DFT results

[EAM (force field)] WCo (space group Pm-3m, cubic) (remark: not the ground state): VRH shear modulus G = 93.09 GPa, polycrystalline Young's modulus (Hill) = 249.6 GPa, elastic modulus C11 = 338.9 GPa, elastic modulus C12 = 222.0 GPa, elastic modulus C44 = 127.2 GPa, Hill-averaged Poisson ratio = 0.341
[r²SCAN] PbMgSn3Se2Te3 (space group Amm2, orthorhombic), under biaxial strain of -1% in the (001) plane: maximum distance from Sn to its first-shell neighbors = 3.567 Å, out-of-plane strain normal to (001) = 0.188 %
[r²SCAN] NbTe4 (space group P4/mcc), +0.75% biaxial strain in the (100) plane: lattice parameter c = 6.991 Å, calculated density = 6.552 g/cm3, mean nearest-neighbor separation = 2.903 Å, minimum distance from Te to its nearest neighbors = 2.900 Å, maximum distance from Te to its first-shell neighbors = 2.992 Å, out-of-plane strain normal to (100) = -0.286 %; vs measured: unstrained NbTe4 (P4/mcc): a = 6.502, c = 6.836 Å (295 K, powder XRD)
[HISS+SOC] LuRuZn4 (space group F-43m, cubic): calculated bandgap = 0.00 eV